{"formula": "tetragonal FeRbSe₂", "sg": "I4̄m2, tetragonal", "xc": "r2SCAN", "largest atomic moment [μB]": 3.48, "magnetisation [T]": 0.00, "lead of parallel spins over the best other order [meV per magnetic atom]": -408, "lab value": "FeRbSe2 (C2/c): ordered moment = 2.66 μB (powder, for Fe, neutron diffraction)"}
{"formula": "Gd2Co3Ga", "sg": "R-3m", "xc": "r2SCAN", "largest atomic moment [μB]": 7.32, "magnetisation [T]": 1.20, "size of the spin polarisation at Fermi level [%]": 44}
{"formula": "orthorhombic CuSrO₂", "xc": "r2SCAN", "largest atomic moment [μB]": 0.50, "magnetisation [T]": 0.00, "lead of parallel spins over the best other order [meV per magnetic atom]": -87}
{"formula": "MnCo3P2", "sg": "Pmn21", "xc": "PBE", "largest atomic moment [μB]": 2.44, "magnetisation [T]": 0.70, "size of the spin polarisation at Fermi level [%]": 54, "lead of parallel spins over the best other order [meV per magnetic atom]": 84}